## Y4TiSb5 in I4/m
r²SCAN+rVV10 results
maximum on-site magnetic moment: 0.84 Bohr magnetons
spontaneous magnetization: 0.00 T
magnitude of the spin polarization at the Fermi level: 0.00 %
E(lowest non-FM order) − E(FM): -18 meV per magnetic atom

## Cr12Ti12C5 in F-43m, No. 216
r²SCAN results
D_calc: 5.36 g cm⁻³
ΔE vs. competing phases: 162 meV atom⁻¹
cohesive energy Ec: 4.92 eV atom⁻¹
density of states at the Fermi energy: 0.39 per eV per atom

## iridium dioxide in P-3m1, No. 164
r²SCAN+rVV10 results
remark: the magnetic order is undecided
maximum on-site magnetic moment: 0.17 Bohr magnetons
spontaneous magnetization: 0.13 T
magnitude of the spin polarization at the Fermi level: 5 %
E(lowest non-FM order) − E(FM): 2 meV per magnetic atom

## W7Ti in P4/mmm, No. 123, (312) slab
r²SCAN results
surface energy per unit area: 3.7 J m⁻²

## SnPd in P213, No. 198, ISPIN = 1
r²SCAN results
ΔEf: -0.4 eV atom⁻¹

## SnCr2TiZrGe in Pmc21, No. 26, (011) slab
r²SCAN results
surface energy per unit area: 1.6 J m⁻²

## AuBiTeSe in Cm, No. 8
r²SCAN+rVV10 results
D_calc: 9.66 g cm⁻³
cohesive energy Ec: 3.00 eV atom⁻¹
density of states at the Fermi energy: 0.241 per eV per atom

## TiMo3B8 in Pm
r²SCAN results
volume: 9 Å³ per atom

## LiSi3BO8 in P-4
r²SCAN results
ΔEf: -2.8 eV atom⁻¹

## ScZn2 in P63/mmc, (10-12) surface
r²SCAN results
surface energy per unit area: 1.5 J m⁻²

## AgSc2 in I4/mmm, No. 139
r²SCAN results
volume: 22 Å³ per atom

## Y2CaS4 in P2/m, No. 10
HSE06 results
calculated bandgap: 2.4 eV

## Bi2CaO6 in P-31m, No. 162
r²SCAN results
volume: 15 Å³ per atom

## Nb5O7 in P4/mmm, No. 123
r²SCAN results
modulus of elasticity in shear: 102 GPa
elastic modulus (E): 266 GPa

## BaKSb in F-43m, No. 216
the relaxation of a second structure type (r²SCAN) results
Eg(ZrBeSi-type) − Eg(original phase) at the DFT level: -0.90 eV
ΔV/V for the transformation to the ZrBeSi structure type: -16.3 %

## Ta3Te5 in P63/mmc
r²SCAN+rVV10 results
net magnetic moment μ: 0.0 μB/atom

## Ni2Mg5NaO8 in R-3m, No. 166
r²SCAN+U results
K0: 157 GPa

## V2Ti2CaN5 in C2/m, No. 12
PBEsol results
modulus of elasticity in shear: 147 GPa
elastic modulus (E): 367 GPa

## PtHfIrO6 in P21/c
r²SCAN+rVV10 results
volume: 11 Å³ per atom

## Be2FeMo2 in P4/mbm, No. 127
r²SCAN results
D_calc: 7.62 g cm⁻³
ΔE vs. competing phases: 100 meV atom⁻¹
cohesive energy Ec: 4.81 eV atom⁻¹
density of states at the Fermi energy: 0.39 per eV per atom

## MoSe in P63/m, No. 176
r²SCAN+rVV10 results
ΔEf: -0.5 eV atom⁻¹
lab value: Mo6Se6 (phase not stated): formation enthalpy = -478.4 kJ/mol (298 K, fluorine combustion calorimetry)

## GaGe2Sb in R3m, No. 160
r²SCAN results
net magnetic moment μ: 0.0 μB/atom

## Nb2TaTe5 in C2/m, No. 12
r²SCAN+rVV10 results
D_calc: 7.81 g cm⁻³
ΔE vs. competing phases: 10 meV atom⁻¹
cohesive energy Ec: 4.80 eV atom⁻¹
density of states at the Fermi energy: 0.33 per eV per atom

## FeMgTe2 in P-3m1, No. 164
r²SCAN results
modulus of elasticity in shear: 23 GPa
elastic modulus (E): 61 GPa

## R-niobium(V) oxide in C2/m, No. 12
r²SCAN+rVV10 results
calculated Eg^dir: 3.34 eV
lab value: Nb2O5 (orthorhombic T-phase, Pbam): band gap = 3.42 eV (powder, UV-vis spectroscopy)

## NiTi2B3 in R-3m, No. 166
r²SCAN results
modulus of elasticity in shear: 117 GPa
elastic modulus (E): 299 GPa

## HgPt in P6/mmm, No. 191
r²SCAN results
modulus of elasticity in shear: 35 GPa
elastic modulus (E): 97 GPa

## Ga2Fe3Ag3O3F12 in R32, No. 155
r²SCAN results
net magnetic moment μ: 0.0 μB/atom

## Ni4Co2Si3 in Pnma, No. 62
r²SCAN results
calculated bandgap: 0.0 eV

## Al3GaPd3Fe in R3m, No. 160
r²SCAN results
ΔEf: -0.6 eV atom⁻¹

## Be4SiO3N2 in I-4m2, No. 119
the RPA on formation and cohesion (on r²SCAN's orbitals) results
ΔEf^RPA: -2.36 eV atom⁻¹
RPA cohesive energy: 5.77 eV atom⁻¹

## W4Ge3 in C2/m, No. 12
r²SCAN results
D_calc: 14.74 g cm⁻³
ΔE vs. competing phases: 116 meV atom⁻¹
cohesive energy Ec: 6.10 eV atom⁻¹
density of states at the Fermi energy: 0.29 per eV per atom